Q: What does optB86b-vdW give for HfSnO4 (space group I4_1/amd)?
A: The theoretical VBM–CBM gap is 2.53 eV.

Q: What does PBE0@PBE give for zincblende boron monophosphide (space group F-43m) ([001] axis strained uniaxially by +0.8%)?
A: The theoretical VBM–CBM gap is 2.52 eV.
In experiments on unstrained BP (adamantine, F-43m), the band gap is 2.0 eV (300 K).

Task: estimate the HSEsol result for PbBe2P2 (space group P-3m1).
Answer: theoretical VBM–CBM gap 0.00 eV

Task: estimate the GW (G₀W₀@PBEsol) result for rocksalt strontium monosulfide (space group Fm-3m).
Answer: theoretical VBM–CBM gap 3.85 eV
Measurements on it find a band gap of 4.3 eV (face-centred cubic).

Task: estimate the revPBE result for ZnO (space group F-43m) (-1.5% uniaxial strain along [111]).
Answer: theoretical VBM–CBM gap 0.63 eV
When unstrained ZnO (zinc blende, F-43m) is measured, the band gap is 3.27 eV.

Q: What does GW (G₀W₀@PBE) give for zincblende gallium monoarsenide (P = 8 GPa)?
A: The theoretical VBM–CBM gap is 1.74 eV.
In the lab, GaAs (F-43m) at ambient pressure shows a band gap of 1.42 eV (298 K, direct).

Q: What does GLLB-SC give for half-Heusler HfPdSn?
A: The theoretical VBM–CBM gap is 0.39 eV.

Task: estimate the r2SCAN+D3(BJ) result for zincblende zinc monoselenide (space group F-43m).
Answer: theoretical VBM–CBM gap 1.97 eV
Experiment gives ZnSe (F-43m) a band gap of 2.82 eV (zincblende, direct).

Q: What does r²SCAN give for elpasolite cesium sodium yttrium fluoride (space group Fm-3m)?
A: The theoretical VBM–CBM gap is 8.10 eV.

Task: estimate the GGA-PBEsol result for cubic Laves phase NaAu2.
Answer: theoretical VBM–CBM gap 0.00 eV

Q: What does r²SCAN give for HfSiC2 (space group P3m1) ([1-100] axis strained uniaxially by -1.6%)?
A: The theoretical VBM–CBM gap is 1.27 eV.

Task: estimate the PW91 result for wurtzite indium mononitride (space group P6_3mc) (biaxially strained by +1.5% in the (0001) plane) (remark: doubtful: the gap is so narrow that the bands may be crossed or inverted).
Answer: theoretical VBM–CBM gap 0.02 eV
Experiment gives unstrained InN (P63mc) a band gap of 0.7 eV (photoluminescence).

Task: estimate the GW (G₀W₀@PBEsol) result for GaAl2Sb2As (space group I-4m2).
Answer: theoretical VBM–CBM gap 1.04 eV

Task: estimate the r2SCAN+D4 result for 2H-carborundum (biaxially strained by +1.6% in the (11-20) plane).
Answer: theoretical VBM–CBM gap 2.53 eV
Measurements on unstrained SiC (2H, P63mc) find a band gap of 3.3 eV (indirect).

Task: estimate the HSE result for BeSTe4 (space group I-4).
Answer: theoretical VBM–CBM gap 0.00 eV

Q: What does LDA give for defect chalcopyrite cadmium selenogallate (space group I-4)?
A: The theoretical VBM–CBM gap is 1.30 eV.
In experiments on it, the band gap is 2.43 eV (single crystal, photoelectric measurements).

Task: estimate the PBE+D3(BJ) result for rock-salt BaTe (space group Fm-3m) (at 1 GPa).
Answer: theoretical VBM–CBM gap 1.51 eV

Q: What does GW (G₀W₀@PBE) give for B3 beryllium selenide ([111] axis strained uniaxially by +0.75%)?
A: The theoretical VBM–CBM gap is 3.73 eV.
In experiments on unstrained BeSe (F-43m), the band gap is 4.0 eV.

Q: What does WC give for MoCu (space group P4/mmm)?
A: The theoretical VBM–CBM gap is 0.00 eV.

Q: What does PBE+D3(BJ) give for beta-elemental tin (space group I4_1/amd) (P = 1.5 GPa)?
A: The theoretical VBM–CBM gap is 0.00 eV.
In the lab, Sn (I41/amd) at ambient pressure shows a band gap of 0 eV (a metal, no gap).

Q: What does PBE+D3 give for CaMg2N2 (space group P-3m1)?
A: The theoretical VBM–CBM gap is 1.92 eV.
Measurements on CaMg2N2 (P-3m1) find a band gap of 3.2 eV (trigonal P-3m1, powder, 300 K, diffuse reflectance).

Task: estimate the HSE06@PBE result for cubic cadmium(II) telluride (+3.6% (001) biaxial strain, out-of-plane dimension fixed).
Answer: theoretical VBM–CBM gap 1.13 eV
In experiments on unstrained CdTe (zinc blende, F-43m), the band gap is 1.5 eV (300 K, photoreflectance).

Q: What does revPBE give for Ca2TeS (space group P4/mmm)?
A: The theoretical VBM–CBM gap is 1.76 eV.

Q: What does HSE06@PBE give for InGaN2 (space group P3m1) (biaxially strained by +2.4% in the (0001) plane)?
A: The theoretical VBM–CBM gap is 1.29 eV.
Experimentally, In0.5Ga0.5N (alloy, wurtzite, P63mc) has a band gap of 1.75 eV (film, 295 K, optical absorption).